r²SCAN+rVV10 run on C₂O₂PTa₄ (P6₃/mmc) finished: total magnetic moment per atom = 0.0 Bohr magnetons per atom
DFT (r2SCAN) run on NbO₆OsRb₂ (Fm-3m) finished: crystal density = 7.20 g/cc, cohesive energy per atom = 5.34 eV atom⁻¹, DOS at the Fermi level = 0.10 per eV per atom
derived from diffusion Monte Carlo on cohesion (with LDA's fixed nodes, against r²SCAN+rVV10) run on antimony telluride iodide (P3m1) finished: downward DMC correction to the cohesive energy = 0.20 eV atom⁻¹
r²SCAN+rVV10 run on Ag₃KS₃Zn (P-6c2) finished: crystal density = 4.80 g/cc, energy above the convex hull of competing phases = 88 meV/atom, cohesive energy per atom = 3.19 eV atom⁻¹
PBE+U run on Ca₂F₁₂Ni₃ (R-3) finished: crystal density = 3.47 g/cc
DFT (r2SCAN) run on I₅InSi (P2₁/m) finished: volume = 44 A^3/atom
DFT (r2SCAN) run on Ga₆H₃P₇ (P1) finished: volume = 18 A^3/atom
r²SCAN+rVV10 run on LaTh2H6 (I4/mmm) finished: crystal density = 8.04 g/cc, cohesive energy per atom = 4.11 eV atom⁻¹, DOS at the Fermi level = 0.201 per eV per atom
the RPA on formation and cohesion (on PBEsol's orbitals) run on BaGe₃Pt (I4mm) finished: compound formation energy from RPA total energies = -0.65 eV atom⁻¹
DFT (r2SCAN) run on zircon-type scandium(III) phosphate finished: volume = 10 A^3/atom [experimental value: volume 10.50 Å³/atom (diffraction)]
DFT (r2SCAN) run on Al₈CeFe₄ (I4/mmm) finished: crystal density = 4.99 g/cc, energy above the convex hull of competing phases = -31 meV/atom, cohesive energy per atom = 4.31 eV atom⁻¹, DOS at the Fermi level = 0.53 per eV per atom
DFT (r2SCAN) run on KHgP (P63/mmc) finished: total magnetic moment per atom = 0.0 Bohr magnetons per atom
r²SCAN+U run on double perovskite MnNiO₆Tl₂ finished: maximum local moment m_max = 2.77 μ_B, volume magnetization μ0M = 0.53 T, min(E_non-FM) − EFM = 14 meV per magnetic atom
DFT-PBE run on Cs₄EuSe₆Si₂ (C2) finished: volume = 36 A^3/atom
DFT (r2SCAN) run on Cs₂LaNaP₂ (P4₂/nmc) finished: volume = 35 A^3/atom
r²SCAN+rVV10 run on Ag₂GdMg (Fm-3m) finished: heat of formation = -0.2 eV atom⁻¹
DFT-PBE run on BiK₃O₄ (P-1) finished: crystal density = 4.04 g/cc, energy above the convex hull of competing phases = 14 meV/atom, cohesive energy per atom = 3.49 eV atom⁻¹
DFT (r2SCAN) run on HfVC (P4/nmm) finished: calculated VBM–CBM gap = 0.0 eV
r²SCAN+U run on AlNaNi₂O₄ (Cmmm) finished: total magnetic moment per atom = 0.0 Bohr magnetons per atom
DFT (r2SCAN) run on inverse perovskite InLu₃N finished: heat of formation = -1.1 eV atom⁻¹
DFT (r2SCAN) run on Li2Fe2TeSe3 (C2) finished: heat of formation = -0.7 eV atom⁻¹
DFT (r2SCAN) run on GaGeLuNi (Cmcm), non-spin-polarized finished: heat of formation = -0.7 eV atom⁻¹
DFT (r2SCAN) run on K2NiF4 (I4/mmm) finished: calculated smallest direct band-gap energy Eg,dir = 3.39 eV
r²SCAN+U run on caesium manganese chloride (R-3m) finished: volume = 28 A^3/atom [experimental value: volume 27.94 Å³/atom (diffraction)]
r²SCAN+rVV10 run on chlorine trifluoride (C2/m) finished: crystal density = 2.74 g/cc, energy above the convex hull of competing phases = 5 meV/atom, cohesive energy per atom = 1.72 eV atom⁻¹ [experimental value: ClF3 (solid, Pnma): density 2.53 g/cm³ (153 K)]
r²SCAN+rVV10 run on AsCuF₇ (Imma) finished: crystal density = 3.85 g/cc, energy above the convex hull of competing phases = -38 meV/atom, cohesive energy per atom = 3.64 eV atom⁻¹
hybrid DFT (HSE06) run on Ag₂BaSe₄Ti (Ama2) finished: calculated smallest direct band-gap energy Eg,dir = 1.86 eV
DFT-PBE run on Cr₂CsS₂ (I4/mmm) finished: maximum local moment m_max = 2.55 μ_B, volume magnetization μ0M = 0.00 T, magnitude of the spin polarization at the Fermi level = 0.0 %, min(E_non-FM) − EFM = -195 meV per magnetic atom
DFT (r2SCAN) run on CoFe₄Rh₃ (Im-3m) finished: volume = 13 A^3/atom
DFT (r2SCAN) run on AsHgRb (P6₃/mmc) finished: volume = 32 A^3/atom
DFT (r2SCAN) run on BeCaGe (P4/nmm) finished: crystal density = 3.62 g/cc, energy above the convex hull of competing phases = 61 meV/atom, cohesive energy per atom = 3.70 eV atom⁻¹, DOS at the Fermi level = 0.10 per eV per atom
r²SCAN+rVV10 run on F₃HgLu (Pm-3m) finished: total magnetic moment per atom = 0.0 Bohr magnetons per atom